Computed values

silver gallium selenide (AgGaSe2) in P-4m2, #115 by SevenNet-0+D3(BJ) (machine-learned potential) -> average volume per atom 24.6 Å^3/atom [measured: AgGaSe2 (I-42d): volume 24.26 Å³/atom (diffraction)]